GaB2N3 (space group Imm2); PET-OMAD-S (machine-learned potential); frequency of the lowest Γ-point optical mode (negative values denote imaginary frequencies): 283.5 cm^-1
hexagonal diamond Si (space group P63/mmc); DFT (LDA); calculated band gap: 0.28 eV; vs experiment: optical gap 1.2 eV (4H, single crystal)
trigonal Bi2Se (space group P-3m1); DFT-PBE (remark: doubtful); D(E) averaged from about 0.4 eV below to about 0.4 eV above E_F: 0.470 states/eV per atom
monoclinic Mo4SSe6Te (space group Pm), +3% axial strain in the [010] direction; PBE+D3(BJ); mean atomic volume: 20.3 Å³ per atom
orthorhombic Ba2SrTi3O9 (space group Pmm2); SevenNet-l3i5+D3(BJ) (machine-learned potential); frequency of the lowest Γ-point optical mode (negative values denote imaginary frequencies): -100.1 cm^-1
RuNi3Si8 (space group P4/mmm); GFN1-xTB (tight binding); frequency of the lowest Γ-point optical mode (negative values denote imaginary frequencies): -104.3 cm^-1
orthorhombic MgCuPCl (space group Pmm2); DFT-PBE; calculated band gap: 0.00 eV
orthorhombic NbRuCo2 (space group Pmm2); DFT-PBEsol; D(E) averaged from about 0.4 eV below to about 0.4 eV above E_F: 1.071 states/eV per atom
monoclinic Au3Ag2Sn (space group C2/m); DFT (r2SCAN); D(E) averaged from about 0.2 eV below to about 0.2 eV above E_F: 0.233 states/eV per atom
SD-Li2PNO2; DFT (r2SCAN) (remark: without LO-TO splitting); ω_max(Γ): 1109 cm^-1
ScBi2FeO6 (space group R3), +1.5% biaxial strain in the (0001) plane; LDA+U (remark: not the ground state); magnetization M: 0.50 μB per atom
HfWTi2O8 (space group Cmmm), -3% uniaxial strain along [100], other dimensions held; DFT (r2SCAN); mean nearest-neighbor separation: 1.958 Å; minimum first-shell distance around O: 1.937 Å; longest O–X distance (X = first-shell neighbor): 2.092 Å
monoclinic Cu2Al2SbPCl2 (space group C2), ε_biax = -0.8% in the (100) plane; PET-OMat-S (machine-learned potential); mean atomic volume: 25.6 Å³ per atom
hexagonal ThFe2H2 (space group P6/mmm); r2SCAN+rVV10; D(E) averaged from about 0.2 eV below to about 0.2 eV above E_F: 0.520 states/eV per atom; electron spin polarization in an energy window around E_F: -33.35 %; maximum site-projected spin moment: 2.403 Bohr magnetons
monoclinic SnGeSi4O12 (space group C2), ε_biax = -1.6% in the (001) plane; RPBE (remark: doubtful: it includes the strain energy of another functional's geometry); E(ε) − E(0): 3.782 meV/atom
rhombohedral MgBi2TiO6 (space group R-3), ε_biax = +1% in the (0001) plane; DFT-PBEsol; E(ε) − E(0): 1.846 meV/atom; average in-plane stress (tensile positive): 2.623 GPa
tetrataenite (NiFe); DFT-PBEsol; magnetization M: 1.58 μB per atom; vs experiment: NiFe (alloy, Fm-3m): saturation moment per atom 1.64 μB (magnetic induction)
hexagonal Ca3Ag3As2P (space group P-62m); DFT-PBEsol; mean atomic volume: 20.2 Å³ per atom
orthorhombic ordered TiSi0.5Ge0.5 (space group Pmmm); DFT-PBEsol; mean atomic volume: 14.9 Å³ per atom
rhombohedral Ga2AsBr (space group R3m), ε_biax = +1% in the (0001) plane; rev-vdW-DF2; strain along the (0001) plane normal: -0.727 %
TiSSe, sheet; PBEsol+SOC (remark: doubtful); VBM depth below vacuum: 6.15 eV
tetragonal HfTaCN (space group P4/mmm); MS2; mean atomic volume: 11.2 Å³ per atom
AgCu3In2 (space group Amm2), +2.4% biaxial strain in the (001) plane, other dimensions held; DFT-PBEsol; D(E) averaged from about 0.2 eV below to about 0.2 eV above E_F: 0.270 states/eV per atom; average in-plane stress (tensile positive): 4.697 GPa
Tl2O, 2D form, biaxial strain ε_∥ = +3%; DFT-PBEsol; calculated min. direct gap: 0.920 eV